Q: What does PW91 give for a sheet of SnSeTe (in-plane strain: +3.6%, biaxial) (remark: doubtful)?
A: The E_strained − E_unstrained is 19.11 meV atom⁻¹.

Task: estimate the DFT (PBE) result for rhombohedral gadolinium manganite (R3̄c) (remark: not the ground state).
Answer: enthalpy of formation -2.55 eV/atom

Task: estimate the DFT (PBEsol) result for tetragonal potassium bismuth tin oxide KBiSn₂O₆ (P4/mmm).
Answer: volume per atom 13.2 A^3/atom

Task: estimate the MACE-MPA-0 (machine-learned potential) result for K2LaLuS4 (C2/m).
Answer: K0 39 GPa

Task: estimate the PET-OMAD-S (machine-learned potential) result for orthorhombic ordered W₀.₅Mo₁.₅IrPt (Pmm2) (+3.6% [010] uniaxial strain).
Answer: volume per atom 15.0 A^3/atom

Q: What does DFT (PBEsol) give for KSrCO3F (P-6m2) (+4.5% uniaxial strain along [0001])?
A: The average lateral strain is -0.599 %.

Q: What does PBE0@PBE give for a sheet of AlCl3 (+2% biaxial strain in its plane)?
A: The E_vac − E_CBM is 1.62 eV.

Task: estimate the DFT (LDA) result for orthorhombic magnesium gallium aluminum oxide MgGaAlO₄ (Imma).
Answer: theoretical minimum direct energy gap 3.982 eV

Q: What does r2SCAN+D3(BJ) give for TaTi2SnSe8 (P2/m) (remark: doubtful)?
A: The average DOS within approximately ±0.4 eV of the Fermi level is 0.289 states/eV per atom.

Q: What does HSE06@PBE give for orthorhombic ordered Sn₀.₅Si₀.₅O₂ (Cmmm) (-1% [001] uniaxial strain)?
A: The theoretical band gap is 3.71 eV.

Task: estimate the DFT (PBE) result for TaNbCo4 (P-3m1) (+2% biaxial strain in the (0001) plane, other dimensions held).
Answer: average DOS within approximately ±0.4 eV of the Fermi level 1.518 states/eV per atom, spin polarization near the Fermi level -12.02 %, maximum atom-resolved spin moment 1.126 μ_B and mean in-plane stress (negative in compression) 9.267 GPa

Task: estimate the DFT (LDA) result for orthorhombic hafnium tungsten oxide HfWO₅ (Pmn2₁).
Answer: volume per atom 13.8 A^3/atom

Task: estimate the DFT (PBE) result for Ge3Si3N8 (C2) (+2.4% biaxial strain in the (010) plane, other dimensions held).
Answer: electron band mass 0.30 m₀

Q: What does DFT (PBEsol) give for trigonal zirconium titanium nitride ZrTi₂N₃ (P3̄m1) (P3̄m1 ordered phase, 33% dissimilar pairs)?
A: The volume per atom is 10.1 A^3/atom.

Q: What does DFT (LDA) give for a sheet of ZrMo2O8 (+2% biaxial strain in its plane) (remark: doubtful)?
A: The hole effective mass (harmonic mean over directions) is 5.545 m₀.

Q: What does DFT (PBE) give for tetragonal tantalum niobium molybdenum carbide Ta₂NbMo₂C₅ (I4/mmm) (biaxially strained by -2% in the (001) plane)?
A: The unit-cell parameter a is 3.070 Å, the unit cell dimension c is 22.45 Å, the D_calc is 11.09 g/cc, the mean nearest-neighbour distance is 2.172 Å, the shortest center-to-vertex distance in the Mo coordination polyhedron is 2.171 Å and the largest Mo–ligand distance in the first coordination shell is 2.263 Å.

Q: What does PBEsol+D3(BJ) give for Ca3PCl3 (Pm-3m)?
A: The hole effective mass (harmonic mean over directions) is 0.438 m₀.

Task: estimate the rev-vdW-DF2 result for WReS4 (P-6m2).
Answer: average DOS within approximately ±0.2 eV of the Fermi level 0.574 states/eV per atom, spin polarization near the Fermi level 12.02 % and maximum atom-resolved spin moment 0.314 μ_B

Task: estimate the MACE-MPA-0 (machine-learned potential) result for Cu3Au-type Pt₃Cd.
Answer: longitudinal sound velocity vl (polycrystalline) 3.756 km/s, aggregate shear-wave velocity VS 1.817 km/s and Debye temperature from elastic constants 238.9 K

Task: estimate the rev-vdW-DF2 result for monoclinic Cu₃GeO₄ (Cm) (lattice fixed to that of Sn₃GeO₄).
Answer: theoretical band gap 0.00 eV

Q: What does r2SCAN+rVV10 give for orthorhombic InB₂N₃ (Cmcm)?
A: The electron band mass is 0.49 m₀.

Q: What does r2SCAN+D3(BJ) give for monoclinic SiCl₃ (C2/m) (applied [010]–[100] shear of +2.25%)?
A: The min. optical phonon freq. at Γ (imag. as negative) is 27.97 1/cm.

Task: estimate the DFT (LDA) result for hexagonal tungsten disulphide (P6₃/mmc) (lattice fixed to that of WSe₂).
Answer: theoretical minimum direct energy gap 1.445 eV
In the lab, unstrained WS2 (P63/mmc) shows a smallest direct gap of 1.97 eV (spectroscopic ellipsometry).

Task: estimate the PET-MAD-S 1.6 (machine-learned potential) result for perovskite-type rubidium niobate (Amm2).
Answer: volume per atom 13.9 A^3/atom
Measurements on it find a volume of 13.63 Å³/atom (300 K, diffraction).